Computed values

Crystal & Space group & System & Method & Result & experiment \\
\hline
BeMgZnTe3 & P3m1 & - & PBEsol & C13 28.25 GPa; C33 94.16 GPa; C44 15.58 GPa; Poisson's ratio (Voigt–Reuss–Hill average) 0.311; longitudinal sound velocity v$_l$ (polycrystalline) 3.911 km/s; S-wave velocity of the polycrystalline material 2.046 km/s & - \\
BeSO4 & I-4 & - & PBEsol & E$_{form}$ -1.96 eV atom⁻¹ & formation enthalpy = -1201 kJ/mol (298 K) \\
cubic WRu$_2$In & No. 225 & - & PET-MAD-S 1.6 (machine-learned potential) & lowest zone-center optical phonon frequency (negative if imaginary) 117.7 cm-1 & - \\
beta-tin Si & No. 141 & - & LDA & V/N 14.9 Å³ per atom & Si (Fd-3m): volume = 20.02 Å³/atom (298 K, diffraction) \\
A7 Sb & - & - & PBEsol+D3 & V/N 29.1 Å³ per atom & volume = 29.99 Å³/atom (78 K, diffraction) \\
wurtzite ZnSe & No. 186 & - & HSE03 & calculated smallest valence-to-conduction band gap at the same k-point 2.274 eV & band gap = 2.8 eV (wurtzite) \\
beta-brass (CuZn) & - & -1% biaxial strain parallel to (111) & PBEsol & electronic density of states near the Fermi level (within about 0.2 eV) 0.241 states/eV per atom; Fermi velocity averaged over the Fermi surface 12.94 10⁵ m/s; unscreened plasma energy averaged over polarisation directions 9.776 eV; unscreened plasma energy in the basal plane 9.791 eV; intraband plasma energy for polarisation parallel to the c axis 9.747 eV; direction-averaged resistivity scaling figure of merit (ρ$_{0λ}$) 7.001 10⁻¹⁶ Ω m² & - \\
zinc-blende CdSe & - & - & PBEsol & bulk modulus B 52 GPa & CdSe (P63mc): bulk modulus = 53.4 GPa \\
cubic K$_3$Bi & No. 225 & - & r²SCAN & orientationally averaged effective hole mass (harmonic average) 0.363 m0 & - \\
Cu & - & at 1.5 gigapascals & GFN1-xTB (tight binding) & V/N 13.7 Å³ per atom & Cu (Fm-3m) at ambient pressure: volume = 11.50 Å³/atom (diffraction) \\
1T-PdTe$_2$ & - & - & PBE & V/N 25.1 Å³ per atom & volume = 23.90 Å³/atom (113 K, diffraction) \\
cubic K$_3$Sb & No. 225 & - & MS2 & calculated band gap 1.29 eV & band gap = 1.4 eV (cubic, p-type) \\